Calculated properties

MgY<sub>3</sub>N (Pm-3m)
functional: DFT (r2SCAN)
remark: without LO-TO splitting
top zone-centre optical mode: 330 cm⁻¹

Cu2SiSTeSe (P21)
functional: DFT (r2SCAN)
remark: without LO-TO splitting
top zone-centre optical mode: 427 cm⁻¹

rock-salt columbium carbide, +1.5% strain applied along the [111] axis
functional: optB88-vdW
remark: without LO-TO splitting
top zone-centre optical mode: 500 cm⁻¹
experiment: unstrained NbC (Fm-3m): zone-centre TO phonon = 17 THz (zone-centre optical mode, TO and LO not distinguished)

Be<sub>2</sub>Zn<sub>2</sub>TeSe<sub>3</sub> (Pm), (100) biaxial strain, ε = +1%
functional: DFT (PBEsol)
remark: without LO-TO splitting
top zone-centre optical mode: 494 cm⁻¹

WSSe (R3m), (0001) biaxial strain, ε = +0.5%
functional: r2SCAN+D3(BJ)
remark: without LO-TO splitting
top zone-centre optical mode: 422 cm⁻¹
experiment: WSSe (Janus 2H-type monolayer, P3m1): highest zone-centre phonon = 420 cm⁻¹ (monolayer, 298 K, Raman)

cadmium(II) telluride, -1.6% strain applied along the [110] axis
functional: DFT (PBEsol)
remark: without LO-TO splitting
top zone-centre optical mode: 144 cm⁻¹
experiment: unstrained CdTe (F-43m): highest zone-centre phonon = 141 cm⁻¹ (Raman scattering)

Zr<sub>3</sub>S<sub>5</sub>Te (P3m1), -1.5% strain applied along the [11-20] axis
functional: rVV10
remark: without LO-TO splitting
top zone-centre optical mode: 328 cm⁻¹

TiRh<sub>5</sub> (Cmmm), at 5 GPa
functional: DFT (PBEsol)
remark: without LO-TO splitting
top zone-centre optical mode: 271 cm⁻¹

Li2BeSi (F-43m)
functional: DFT (PBEsol)
remark: without LO-TO splitting
top zone-centre optical mode: 484 cm⁻¹

zinc monoxide (F-43m), +1.2% strain applied along the [001] axis
functional: PBEsol0
remark: without LO-TO splitting
top zone-centre optical mode: 412 cm⁻¹
experiment: unstrained ZnO (P63mc): highest zone-centre phonon = 551.7 cm⁻¹ (single crystal, 10 K, inelastic neutron scattering)

NbMoSi<sub>2</sub>C<sub>4</sub> (P3m1), at 4 GPa
functional: PET-OMAD-S (machine-learned potential)
remark: without LO-TO splitting
top zone-centre optical mode: 776 cm⁻¹

palladium diphosphide (C2/c)
functional: DFT (r2SCAN)
remark: without LO-TO splitting
top zone-centre optical mode: 462 cm⁻¹